MnGe (P6/mmm), (101̄1) surface plane, 10.8 Å film / r2SCAN meta-GGA / calculated band gap 0.00 eV; vs expt.: bulk MnGe (P213): band gap = 0 eV (a metal, no gap)
In₂GaP₂As (Cm), (010) surface plane, 8.2 Å film / HSE03 / ionization energy 5.47 eV
Sc2CoAs (Amm2) / DFT (PBEsol) / transverse speed of sound in a polycrystal 3.201 km/s / elastic Debye temperature 414.4 K
Mn₆B₂Si (Immm), neutral v_B center (10-fold site), 36-atom cell, from the pure elements / r2SCAN meta-GGA (remark: doubtful: the cells may be in different spin or electronic states, so their differences needn't come from the stated change) / formation energy -2.27 eV
MgSe (Pmmn), Ag_Mg center (site 2 of 2), 1 in 24 / optB86b-vdW / calculated widest gap near the Fermi level 1.924 eV / calculated gap between filled and empty levels 0.173 eV; vs expt.: undoped MgSe (zincblende, F-43m): band gap = 4.0 eV
InGa₃Se₃S (Pm) / rVV10 / bulk modulus 30 GPa
stannite-type Cu₂ZnGeS₄, vanadium atom occupying a zinc lattice site, 1 in 4 / DFT-LDA (remark: doubtful: the moment doesn't fit the electron count, so bands are partly filled on this k-mesh) / net spin moment of the cell 1.741 μB / largest spin moment on one atom 1.553 μB
alpha-La₂WO₆, (100) surface plane, 11.0 Å film / DFT (PBEsol) / surface energy 0.98 J/m²